tetragonal Sr4NTe2 (I4/mmm) | r2SCAN+rVV10 | density of states at the Fermi level: 0.40 per eV per atom
monoclinic K5AtO6 (C2/m) | r2SCAN shifted to the HSE06 gap | n (E ∥ a, λ = 589 nm): 1.80 | b-axis refractive index at 589 nm: 1.80 | n(589 nm, E ⊥ ab): 1.81
orthorhombic V3FeCo4 (Amm2) | r²SCAN | electric field gradient V_zz at Fe: 2.12 ×10²¹ V/m² | η_Q(Fe): 0.14
LaGdCl3 (C2/m) | r2SCAN+rVV10 | E_above_hull: 78 meV/atom | E_coh: 4.71 eV/atom | theoretical density: 4.71 g cm⁻³
hexagonal CaTe (P6_3/mmc) | r2SCAN+rVV10 | electron occupation of the 5s subshell per tellurium atom: 1.8 | DOS-weighted average of E − E_VBM over occupied Te 5s states: -10.18 eV | electron occupation of the 5p subshell per tellurium atom: 5.4 | DOS-weighted average of E − E_VBM over occupied Te 5p states: -1.75 eV
monoclinic CsFeCr2O8 (C2/m) | r2SCAN+U | critical temperature for antiferromagnetic order: 8.0 K | magnetic ordering temperature in the mean-field approximation: 21 K | Curie–Weiss temperature: -25 K | spin wave (SW) bandwidth W_SW: 2.3 meV | maximum magnon velocity: 1.6 km s⁻¹
monoclinic Ce3Y2ThS6 (C2/m) | r²SCAN | computed band gap with SOC: 0.00 eV
monoclinic (NH4)2Cu3(PO3F)4 (P2_1/c) | r2SCAN+rVV10 | atomic volume: 10.0 Å^3/atom [expt.: volume 10.22 Å³/atom (120 K, diffraction)]
Pd2PtAl (I4/mcm) | r²SCAN | C11: 308 GPa | C12: 115 GPa | C13: 167 GPa | C33: 269 GPa | C44: 74.3 GPa | C66: 27.2 GPa
rhombohedral LaScSe2 (R-3m) | HSE06 | computed energy band gap: 0.00 eV
K3ErTm2Se6 (C2/m) | HSE06 (remark: 4f levels left out) | computed lowest direct bandgap: 3.34 eV
orthorhombic Eu2Ir3Ga9 (Cmcm), recoil-free γ-ray resonance absorption by iridium-193 | r²SCAN | ⟨δ⟩ relative to Ir metal: -0.24 mm/s
orthorhombic Ir6GaAl5 (Cmmm) | r²SCAN | reflectivity at 450 nm: 41 % | reflectivity at 550 nm: 43 % | reflectivity at 633 nm: 47 % | reflectivity at 650 nm: 48 %
triclinic C18H13BrN2O (P-1) | r2SCAN+rVV10 | electric field gradient V_zz at O: 14.5 ×10²¹ V/m² | η_Q(O): 0.35 | modulus of the oxygen nuclear quadrupole coupling e²Qq/h: 8.95 MHz | highest NQR transition frequency for O: 2.63 MHz | electric field gradient V_zz at Br: 73.1 ×10²¹ V/m² | η_Q(Br): 0.06
tetragonal Rb2CaEuSb2 (P-4m2) | r2SCAN+rVV10 | absolute local spin moment on Eu including SOC: 6.89 μB
tetragonal Sr2InGa (P4/mmm) | r²SCAN | bulk resistivity times mean free path along the axis where the product is largest: 93.2 ×10⁻¹⁶ Ω m²